Computed values

Crystal & Space group & System & Theory & Remark & Highest Γ-point phonon frequency [cm-1] & experiment \\
\hline
PbTiO2Se & P4/mmm & - & PBE & without LO-TO splitting & 356 & - \\
TiN (titanium nitride) & - & - & RPBE & without LO-TO splitting & 487 & - \\
2H-germanium & - & (0001) plane strained biaxially by +2.4% & Tersoff (force field) & without LO-TO splitting & 322 & unstrained Ge (4-layer polytype, P63/mmc): highest zone-centre phonon 299 cm⁻¹ (powder, Raman) \\
ordered Hg$_{0.5}$Cd$_{0.5}$S$_{0.5}$Te$_{0.5}$ & #115 & - & Stillinger-Weber (force field) & without LO-TO splitting & 349 & - \\
cuprite cuprous oxide & - & - & PBEsol & without LO-TO splitting & 665 & highest zone-centre phonon 605 cm⁻¹ (cuprite, single crystal, infrared reflectance with Kramers-Kronig transformation) \\
PbTa$_2$Zn & #47 & - & PET-OMat-S (machine-learned potential) & without LO-TO splitting & 177 & - \\
rocksalt gallium arsenide & - & - & MACE-MPA-0 (machine-learned potential) & without LO-TO splitting & 107 & GaAs (F-43m): highest zone-centre phonon 267.5 cm⁻¹ (zone-centre TO phonon) \\
ordered Mg$_{0.5}$Zn$_{0.5}$Al$_2$O$_4$ & #216 & - & PBE & without LO-TO splitting & 737 & - \\
rutile-type zirconia & - & - & PBE & without LO-TO splitting & 749 & ZrO2 (monoclinic, P21/c): highest zone-centre phonon 757 cm⁻¹ (highest Raman-active mode, Raman spectroscopy) \\
Li$_2$O$_6$PTa & #83 & pressurized to 2 GPa & PBE & without LO-TO splitting & 939 & - \\
As$_2$Se$_3$ (arsenic triselenide) & #12 & - & PET-MAD-S 1.6+D3(BJ) (machine-learned potential) & without LO-TO splitting & 254 & - \\
Al2Cl8KRb & #65 & - & r²SCAN+rVV10 & without LO-TO splitting & 406 & - \\
Fe$_7$Pd & #229 & - & EAM (force field) & without LO-TO splitting & 313 & - \\
1T-platinum diselenide & - & - & r²SCAN+rVV10 & doubtful: it relaxed to a cell whose proportions differ from the given one's by over 8%; without LO-TO splitting & 227 & - \\
AsCHfMo & #156 & - & PET-OMAD-S (machine-learned potential) & without LO-TO splitting & 593 & - \\
N$_2$TaZr & #187 & - & SevenNet-0 (machine-learned potential) & without LO-TO splitting & 501 & - \\
rock-salt NbC & Fm-3m & - & PBE & without LO-TO splitting & 517 & zone-centre TO phonon 17 THz (zone-centre optical mode, TO and LO not distinguished) \\
AgIO$_4$ & #121 & (001) plane strained biaxially by -1% & PBE+D3(BJ) & without LO-TO splitting & 761 & - \\
wurtzite GaN & P63mc & +2% biaxial strain in the (0001) plane, other dimensions held & r2SCAN & without LO-TO splitting & 670 & unstrained GaN (P63mc): highest zone-centre phonon 692 cm⁻¹ (300 K, inelastic x-ray scattering) \\
trigonal selenium & - & - & PET-MAD-S 1.6+D3(BJ) (machine-learned potential) & doubtful: it relaxed to a cell whose proportions differ from the given one's by over 8%; without LO-TO splitting & 221 & highest zone-centre phonon 237 cm⁻¹ (trigonal selenium, single crystal, A1, Raman) \\
K$_2$NaAlF$_6$ (dipotassium sodium hexafluoroaluminate) & #225 & (111) plane strained biaxially by -0.75% & PBE & without LO-TO splitting & 556 & unstrained K2NaAlF6 (Fm-3m): highest zone-centre phonon 590 cm⁻¹ (infrared band) \\
ordered Ga$_{0.5}$Al$_{0.5}$P & #156 & - & GFN1-xTB (tight binding) & without LO-TO splitting & 370 & - \\
lithium niobite (LiNbO$_2$) & - & - & PBEsol & without LO-TO splitting & 704 & - \\
FeMn$_2$Sb & #216 & - & LDA & without LO-TO splitting & 257 & - \\